Computed values

At the PBE level, Al₂GaInS₆(010) surface (space group Cm) (7.4 Å thick) shows an electron affinity of 4.50 eV. At the HSE03 level, ordered AlP₀.₄As₀.₆(010) surface (space group Cm) (5.9 Å thick) shows an electron affinity of 5.04 eV. When HgTe (F-43m) is measured, the electron affinity is 5.5 eV. At the PBEsol level, mercury telluride(110) surface (space group F4̄3m) (9.3 Å thick) shows an electron affinity of 4.26 eV. At the RPBE level, bromine on the iodine site (Br_I) in a sheet of Sc₂PCl₂I (sublattice concentration 1/4) shows an electron affinity of 3.58 eV. As measured, GeS (Pnma) has an electron affinity of 4.11 eV (photoemission ionisation energy minus band gap). According to LDA, a two-dimensional crystal of α-germanium monosulfide (thickness of 2 layers) has an electron affinity of 3.76 eV. In the lab, ZnTe (cubic, F-43m) shows an electron affinity of 3.53 eV (298 K). According to PBEsol, zinc telluride(110) surface (19.3 Å thick) has an electron affinity of 3.60 eV. According to PBE, a film with its surfaces parallel to the (110) planes of gallium antimonide (t ≈ 11 Å, outermost Sb atoms replaced with As) has an electron affinity of 4.27 eV. At the LDA level, zinc-blende tin carbide(110) surface (7.1 Å film with H-terminated surfaces) shows an electron affinity of 2.64 eV.